First-principles data

* monoclinic Cu4Fe2SiGeS8 (Pm, No. 6): r²SCAN (remark: doubtful) conduction-band effective mass 1.61 mₑ
* perovskite GdScO3, +2% uniaxial deformation along [100]: HSE volume 12.6 Å³ per atom [observed: unstrained GdScO3 (Pnma): volume 12.47 Å³/atom (diffraction)]
* Pd3Ir3GeSi2 (P-6): GGA-PBEsol mean density of states in a window of roughly ±0.2 eV centred on E_F 0.674 states/eV per atom, shear modulus (VRH average) 62.82 GPa, Young's modulus E in the Hill approximation 172.8 GPa, elastic stiffness constant C11 326.6 GPa, elastic stiffness constant C12 229.5 GPa, elastic stiffness constant C13 186.4 GPa
* trigonal TiMo3N4 (P-3m1, No. 164): HSE formation enthalpy -0.69 eV per atom